At the r²SCAN+rVV10 level, MgNi2Cu3(0001) surface (R-3m, No. 166) (film thickness 18.8 Å) shows a vacuum work function of 4.28 eV.
When CuZn2InS4 (sphalerite, cation-disordered, F-43m) is measured, the Debye temperature is 296 K (ceramic, calorimetric, heat capacity). According to PET-OMat-S (machine-learned potential), stannite CuZn2InS4 (I-42m, No. 121) has a C44 of 42.54 GPa, a Poisson's ratio νH in the Hill approximation of 0.307, a longitudinal wave velocity of the polycrystalline aggregate of 4.975 km/s, a polycrystalline transverse sound velocity of 2.625 km/s and a Debye temperature ΘD from the average sound velocity of 317.0 K.
According to PBEsol, YSc2Pd4In (R-3m, No. 166) has a density of electronic states g(E) within roughly 0.2 eV on either side of the Fermi level of 0.551 states/eV per atom, a shear modulus (VRH average) of 34.09 GPa, a Young's modulus (Voigt–Reuss–Hill average) of 93.42 GPa, a C11 of 173.9 GPa, a C12 of 100.1 GPa and a C13 of 90.43 GPa.
At the LDA level, AtBr2Cl (Cmc2_1, No. 36) shows a V/N of 30.9 Å³/atom.
At the r2SCAN level, a Ga-for-In substitution in CaInO2Cl (C2/m, No. 12) (site fraction 1/6) shows a lattice constant a of 10.90 Å, a lattice parameter b of 3.947 Å, a unit cell dimension c of 8.498 Å, an average of the 5 shortest interatomic distances from the doping site of 1.959 Å and a volumetric strain based on volume per atom of -2.072 %.
At the r²SCAN+rVV10 level, a Fe-for-Ni substitution (site 1 of 2) in La4Ni3O8 (I4/mmm, No. 139) (site fraction 1/6) (remark: doubtful: the cells may be in different spin or electronic states, so their differences needn't come from the stated change) shows a substitution energy of -1.32 eV.
At the vdW-DF-C09 level, Zn3CuO4 (Pm-3m) shows a bulk elastic modulus of 202 GPa.
According to HSE06, a neutral vacancy on the Ca sublattice in Ca6Ag16N (Im-3m, No. 229) (46-atom supercell, elemental reference states) (remark: doubtful: it includes the strain energy of another functional's geometry) has a formation energy of 1.90 eV.
According to PET-OMat-S (machine-learned potential), a neutral Mo-on-W antisite (next to 8 W) in TaW5Mo2 (I4/mmm) (32-atom cell, from the pure elements) has a formation energy of 0.00 eV.
At the HISS level, CaSc4Zn5(101) surface (P4/mmm, No. 123) (film thickness 13.2 Å) (remark: doubtful: it includes the strain energy of another functional's geometry) shows a surface energy σ of 1.46 J/m2.
At the PBEsol level, La2IrAg(10-10) surface (R-3m, No. 166) (film thickness 12.1 Å) (remark: doubtful: the cells may differ in a second way, such as a distortion that only some of them made, so their differences needn't come from the stated change) shows a surface energy σ of 0.88 J/m2.
At the HSE12 level, Ta2RuFe3(10-10) surface (P6_3/mmc, No. 194) (film thickness 8.2 Å) shows a density of electronic states g(E) within roughly 0.2 eV on either side of the Fermi level of 0.330 states/eV per atom, a spin polarization P close to the Fermi level of 2.55 % and a largest on-site spin moment of 3.498 μ_B.
At the r2SCAN level, Ca2RhPt3Ga4 (P-4m2, No. 115) shows a density of electronic states g(E) within roughly 0.4 eV on either side of the Fermi level of 0.377 states/eV per atom.
At the r2SCAN level, a neutral vacancy on the La sublattice in MgLaCu (P-62m, No. 189) (supercell of 27 atoms) shows a density of electronic states g(E) within roughly 0.4 eV on either side of the Fermi level of 0.814 states/eV per atom.
According to HSE06, ZrSeS (Imma) has a ΔE_mix vs. Fd-3m ZrS2 and Fd-3m ZrSe2 of 1.577 meV atom⁻¹.
According to r²SCAN+SOC, Nb2WCN2 (P-6m2, No. 187) (remark: doubtful: it includes the strain energy of another functional's geometry) has an E_form of -0.73 eV/atom.
At the PBEsol level, ZrTiC2(11-20) surface (R-3m, No. 166) (film thickness 6.4 Å) shows a vacuum work function of 3.35 eV.
At the r2SCAN level, CdSiN2 (Pna2_1, No. 33) shows a lattice constant a of 5.379 Å, a lattice parameter b of 6.715 Å and a unit cell dimension c of 5.250 Å.
In experiments on MoBr4 (phase not stated), the formation enthalpy is -76.8 kcal/mol (298 K). According to rVV10, MoBr4 (C2/m) has an E_form of -0.84 eV/atom.
At the r2SCAN level, Au6Zn8Ga(0001) surface (R-3, No. 148) (film thickness 10.7 Å) shows a computed Eg of 0.00 eV.
According to PBEsol, a neutral Ni interstitial in Ni2Cu4Al9 (P-3m1, No. 164) (45-atom supercell, elemental reference states) has a formation energy of -1.04 eV.
At the r2SCAN level, Ta2Ru3Co3 (P-4m2) shows a density of electronic states g(E) within roughly 0.4 eV on either side of the Fermi level of 1.018 states/eV per atom.
According to r2SCAN, a slab cut parallel to the (010) plane of BaSi2 (slab thickness of about 8 Å) (remark: doubtful: the gap is so narrow that the bands may be crossed or inverted) has a computed smallest direct gap of 0.083 eV.
At the vdW-DF-C09 level, MoRuAl4(100) surface (Cmmm, No. 65) (film thickness 9.0 Å) shows a density of electronic states g(E) within roughly 0.2 eV on either side of the Fermi level of 0.885 states/eV per atom.